formula, symmetry, expt., functional, result
bcc wolfram, -, "volume = 15.85 Å³/atom (298 K, diffraction)", DFT-r2SCAN, cell volume per atom 15.9 Å³/atom
VOF, P21/m, "VOF (rutile, P42/mnm): density = 4.41 g/cm³ (X-ray density, X-ray cell)", r²SCAN+U, ρ_calc 3.94 g/cc; energy relative to competing phases 29 meV/atom